{"compound": "In4Se3S", "system": "two-dimensional crystal, strained +2.4% along both in-plane axes", "method": "SCAN", "remark": "doubtful", "electron affinity [eV]": 4.65}
{"compound": "AlGa3Y4N8", "space_group": "P3m1", "method": "PBEsol", "density [g cm⁻³]": 5.080, "average nearest-neighbor distance [Å]": 2.042, "a-axis length [Å]": 3.447, "c [Å]": 22.36, "⟨d⟩ from the Y site to its 4 NNs [Å]": 2.196}
{"compound": "In8CuZnMn2", "space_group": "P422", "method": "PW91", "magnetization M [μB/atom]": 0.01}
{"compound": "AlRh4Zr2As", "space_group": "R-3m", "method": "PET-OMAD-S (machine-learned potential)", "volume [A^3/atom]": 15.5}
{"compound": "V2NbTaO10", "space_group": "Pm", "method": "revPBE", "directionally averaged hole effective mass (harmonic mean) [m_0]": 2.581}
{"compound": "beta-GaN", "system": "+1% equibiaxial strain in (110)", "method": "GW (G₀W₀@PBEsol)", "computed band gap [eV]": 2.72, "measured": "unstrained GaN (zincblende, F-43m): band gap = 3.28 eV (0 K)"}
{"compound": "AlGa2In2Sb5", "space_group": "Imm2", "system": "-1.5% equibiaxial strain in (001)", "method": "SevenNet-l3i5 (machine-learned potential)", "volume [A^3/atom]": 32.0}
{"compound": "InGaTe2", "space_group": "I222", "system": "at 1 GPa", "method": "MACE-MPA-0 (machine-learned potential)", "volume [A^3/atom]": 30.0}
{"compound": "tetragonal perovskite VPbO3", "system": "nonmagnetic calculation", "method": "PBEsol", "a-axis length [Å]": 3.848, "c [Å]": 3.842, "density [g cm⁻³]": 8.936, "average nearest-neighbor distance [Å]": 2.077, "measured": "VPbO3 (layered tetragonal perovskite, P4mm): a = 3.8, c = 4.67 Å (powder, diffraction)"}
{"compound": "SiCO4", "space_group": "P21", "method": "rSCAN", "volume [A^3/atom]": 10.5}
{"compound": "CrPS4", "system": "two-dimensional crystal", "method": "PBE+U", "magnetization M [μB/atom]": 0.50}
{"compound": "LaPd2As2", "space_group": "I4/mmm", "system": "+4.5% biaxial strain in the (001) plane", "method": "PBEsol", "D(E) averaged from about 0.2 eV below to about 0.2 eV above EF [states/eV per atom]": 0.335, "E(ε) − E(0) [meV per atom]": 26.82, "mean biaxial stress (tension positive) [GPa]": 4.790}
{"compound": "NbWSiGe", "space_group": "Pmm2", "method": "PBE", "volume [A^3/atom]": 16.3}
{"compound": "LaYGa2O6", "space_group": "R32", "method": "PBEsol", "average electron effective mass [m_0]": 0.48}
{"compound": "NbHf3N4", "space_group": "Pm-3m", "method": "r²SCAN", "computed band gap [eV]": 0.00}
{"compound": "Ta4TeSe7", "space_group": "P3m1", "method": "LDA", "volume [A^3/atom]": 21.2}